Computed values

At the DFT-HSE06 level, Mg4TeSe3 (Pm-3m) (+2% biaxial strain in the (111) plane) shows a calculated energy gap of 1.77 eV.

According to LDA+U, scheelite LuVO4 has a calculated energy gap of 2.91 eV. Experimentally, LuVO4 (I41/amd) has a band gap of 3.76 eV (optical absorption).